DFT results

Q: What does SevenNet-l3i5 (machine-learned potential) give for RuCo (R-3m) (+3.6% shear strain between [11-20] and [1-100]) (remark: not the ground state)?
A: The energy relative to the unstrained cell is 4.858 meV/atom and the shear stress is 3.449 GPa.

Q: What does DFT-PBEsol give for rock-salt LiBr (Fm-3m) (at 15 GPa)?
A: The volume is 15.0 Å³/atom.
Experimentally, LiBr (Fm-3m) at ambient pressure has a volume of 20.81 Å³/atom (diffraction).

Q: What does DFT-PBEsol give for Pt10Tl2AsP (Pmmm) (-2.4% uniaxial strain along [100], other dimensions held)?
A: The computed band gap is 0.00 eV.

Task: estimate the DFT-PBEsol result for Ru2CoNi (Pmmm) (remark: doubtful: it includes the strain energy of another functional's geometry).
Answer: formation energy 0.18 eV/atom